{"formula": "Ba2CoZnN", "sg": "P4/mmm", "xc": "DFT-r2SCAN", "formation energy [eV atom⁻¹]": -0.29}
{"formula": "Fe3Ir4", "sg": "I4/mmm, No. 139", "xc": "MACE-MPA-0 (machine-learned potential)", "formation energy [eV atom⁻¹]": 0.01}
{"formula": "CuTePSe", "sg": "R3m, No. 160", "xc": "mBEEF", "formation energy [eV atom⁻¹]": 0.14}
{"formula": "ordered In0.2Al0.8As0.2P0.2Sb0.6", "sg": "P1, No. 1", "case": "P1-type order, 60% pairs of dissimilar atoms", "xc": "PET-OMAD-S+D3(BJ) (machine-learned potential)", "formation energy [eV atom⁻¹]": -0.14}
{"formula": "ordered Ga0.75Al0.25As0.625Sb0.375", "sg": "R3m, No. 160", "xc": "DFT-PBEsol", "formation energy [eV atom⁻¹]": -0.21}
{"formula": "NaLiTlPO4", "sg": "I-4, No. 82", "xc": "DFT-HSE06", "formation energy [eV atom⁻¹]": -2.10}
{"formula": "Sc3Ni2Cu", "sg": "P-3m1, No. 164", "xc": "DFT-r2SCAN", "formation energy [eV atom⁻¹]": -0.42}
{"formula": "ordered K0.2Na0.8Br", "sg": "Immm, No. 71", "xc": "mBEEF", "formation energy [eV atom⁻¹]": -1.87}
{"formula": "ZrTiVN3", "sg": "P-3m1, No. 164", "case": "P-3m1-type order, 33% pairs of dissimilar atoms", "xc": "optB86b-vdW", "remark": "doubtful: it includes the strain energy of another functional's geometry", "formation energy [eV atom⁻¹]": -1.67}
{"formula": "Cu2HgGeS2Te2", "sg": "C2, No. 5", "xc": "DFT (LDA)", "remark": "doubtful: it includes the strain energy of another functional's geometry", "formation energy [eV atom⁻¹]": -0.22}
{"formula": "Li2CrBr5", "sg": "Cm, No. 8", "xc": "MACE-MPA-0 (machine-learned potential)", "formation energy [eV atom⁻¹]": -1.25}
{"formula": "FrRb2TaTe4", "sg": "P-42m", "case": "P222 order with 67% unlike pairs", "xc": "optPBE-vdW", "remark": "doubtful: it includes the strain energy of another functional's geometry", "formation energy [eV atom⁻¹]": -0.82}
{"formula": "Al3B5Sb5As3", "sg": "P3m1", "xc": "PET-OMAD-S (machine-learned potential)", "formation energy [eV atom⁻¹]": 0.26}
{"formula": "Mn3Co2Pt3Ni4", "sg": "P2/m, No. 10", "xc": "vdW-DF2", "remark": "doubtful: it includes the strain energy of another functional's geometry", "formation energy [eV atom⁻¹]": 0.02}
{"formula": "rock-salt USb", "xc": "PET-OMat-S (machine-learned potential)", "formation energy [eV atom⁻¹]": -0.17, "experiment": "formation enthalpy -138.1 kJ/mol (298.15 K, National Bureau of Standards selected thermochemical value)"}
{"formula": "CdZr3C2", "sg": "P63/mmc", "xc": "DFT-r2SCAN", "formation energy [eV atom⁻¹]": -0.83}
{"formula": "VPt2SSe5", "sg": "P3m1, No. 156", "case": "moments aligned ferromagnetically", "xc": "DFT (LDA)", "remark": "doubtful: it includes the strain energy of another functional's geometry", "formation energy [eV atom⁻¹]": -0.43}
{"formula": "Ta2V3N5", "sg": "P-6m2", "xc": "DFT (LDA)", "remark": "doubtful: it includes the strain energy of another functional's geometry", "formation energy [eV atom⁻¹]": -1.51}
{"formula": "Fe2ZrSi2", "sg": "I4/mmm, No. 139", "xc": "DFT-PBEsol", "formation energy [eV atom⁻¹]": -0.73}
{"formula": "cubic perovskite BaBiO3", "xc": "DFT-r2SCAN", "formation energy [eV atom⁻¹]": -1.97}
{"formula": "Hf3SiO", "sg": "Cmcm, No. 63", "xc": "SCAN+rVV10", "remark": "doubtful: it includes the strain energy of another functional's geometry", "formation energy [eV atom⁻¹]": -1.55}
{"formula": "Ti4HfSiN2", "sg": "P-6m2", "xc": "WC", "remark": "doubtful: it includes the strain energy of another functional's geometry", "formation energy [eV atom⁻¹]": -1.17}
{"formula": "CsKWBr6", "sg": "F-43m", "xc": "DFT-r2SCAN", "remark": "doubtful: a missing or small moment may come from starting with too little spin, or none", "formation energy [eV atom⁻¹]": -1.30}
{"formula": "BaAuAgGe2", "sg": "I-4m2, No. 119", "xc": "rSCAN", "remark": "doubtful: it includes the strain energy of another functional's geometry", "formation energy [eV atom⁻¹]": -0.43}